Simulation summary

Crystal	Space group	Case	Theory	Theoretical band gap [eV]	measured
iron silicide (FeSi)	P6/mmm, No. 191	cell parameters taken from FeGe	r²SCAN+SOC	0.00	unstrained FeSi (P213): band gap = 0.06 eV (electrical transport)